DFT results

[DFT-PBE] ordered Ta₀.₅Nb₀.₅N(100) slab in Imm2, 8.9 Å film: work function = 4.27 eV
[DFT-r2SCAN] cadmium oxide(001) slab in P4₂/mnm, 5.4 Å film: electron affinity = 4.83 eV
[PBE+D3] chlorargyrite (silver chloride), (001) face, 14.0 Å film (remark: doubtful: it includes the strain energy of another functional's geometry): surface energy = 0.37 J/m²
[DFT-r2SCAN] BiSbSeTe₂ in Pm, two-dimensional crystal, 1 layer: hole mass (harmonic mean over directions) = 0.466 m_e
[rigid-ion Morse (force field)] tin dioxide(100) slab in I4/m, 10.8 Å film: surface energy = 1.26 J/m²
[DFT-PBE] TaWSi₄ (tantalum tungsten silicide) in Cmmm, (010) face, 4.0 Å film (remark: doubtful: it includes the strain energy of another functional's geometry): surface energy = 2.28 J/m²
[PBE+D3(BJ)] Bi₂Sb₂Se₃Te₃ in Pm, two-dimensional crystal, 1 layer (remark: doubtful): electron affinity = 4.33 eV
[MACE-MPA-0 (machine-learned potential)] CuZnO2 in P3m1 (remark: without LO-TO splitting): top optical phonon = 441 cm⁻¹
[DFT-HSE06] In3Al2P2As3 in R3m: calculated smallest direct gap = 1.444 eV
[LAK] Remeika phase La₃Co₄Sn₁₃, neutral missing Sn atom (V_Sn) (12-fold site), 40-atom cell, from the pure elements (remark: doubtful: it includes the strain energy of another functional's geometry): defect formation energy = -1.15 eV
[r2SCAN+D3(BJ)] Mg3CdZn2O6 in P3m1, neutral Mg-on-Zn antisite (site 1 of 2), 36-atom cell, from the pure elements (remark: doubtful: it includes the strain energy of another functional's geometry): defect formation energy = -2.57 eV
[HSE06@PBE] rock-salt MgSe in Fm-3m, (001) surface, 10.9 Å film: electron affinity = 2.99 eV
[DFT-PBEsol] alpha-cadmium sulfate(100) slab, 6.5 Å film: surface energy = 0.38 J/m²
[MACE-MPA-0 (machine-learned potential)] Sn₂GeN₄ in I4̄2d: energy of formation = 0.14 eV per atom
[DFT-PBEsol] ordered Ga₀.₅Al₀.₅N(010) slab in Pmc2₁, 16.5 Å film (remark: doubtful: it includes the strain energy of another functional's geometry): surface energy = 1.91 J/m²
[HSEsol] Ge2BiSbTe5 in Cm, (010) surface, 12.1 Å film: calculated smallest direct gap = 0.981 eV
[DFT-PBEsol] CoPdSi₂ (cobalt palladium silicide) in P2₁, (100) face, 4.6 Å film: mean distance to the nearest neighbour = 2.326 Å, distance between the film's outermost nuclei = 2.938 Å, shortest distance between two atoms = 2.287 Å
[GW (G₀W₀@PBEsol)] ordered In₀.₇₅Ga₀.₂₅P in Pm: calculated band gap = 1.20 eV [experiment: In0.75Ga0.25P (P63mc): band gap = 1.6 eV (nanostructure, 10 K, photoluminescence assigned to band-to-band emission)]
[DFT-r2SCAN] ordered Ga₀.₅Al₀.₅As(100) slab in Pmn2₁, 8.1 Å film: mean distance to the nearest neighbour = 2.431 Å, distance between the film's outermost nuclei = 6.500 Å, shortest distance between two atoms = 2.418 Å
[DFT-PBEsol] potassium selenide in I4/mmm, Bi on the Se site (Bi_Se), under +1.5% of biaxial strain in the (001) plane, 1 in 8: substitution energy = 3.13 eV
[PET-MAD-S 1.6+D3(BJ) (machine-learned potential)] In4AlSb5 in Imm2, (100) surface, 4.6 Å film: surface energy = 0.52 J/m²
[PBE+D3(BJ)] VSnS4 in P2/m, sheet, 2 layers: mean distance to the nearest neighbour = 2.392 Å, height between the outermost atoms = 8.431 Å, mean spacing of the layers = 5.514 Å
[DFT-PBE] PdNiSi₂ (palladium nickel silicide) in Pmn2₁, (100) face, 11.9 Å film: mean distance to the nearest neighbour = 2.324 Å, distance between the film's outermost nuclei = 10.09 Å, shortest distance between two atoms = 2.224 Å
[DFT-PBEsol] intermetallic TiMo₂ in Fmmm, Zr on the Ti site (Zr_Ti), 25% Zr: density of states within about 0.4 eV of the Fermi level = 0.943 states/eV per atom